DFT results

Compound, Symmetry, Theory, V/N [A^3/atom], measured
Ca7O18Sb2Zr3, "P3, no. 143", r2SCAN, 13.2, -
KMnF5, Immm, r2SCAN+U, 14.6, -
Mn5O12Sb2, "R-3, no. 148", r2SCAN, 10.9, -
rock-salt tin selenide, -, r2SCAN, 27.2, volume = 27.27 Å³/atom (diffraction)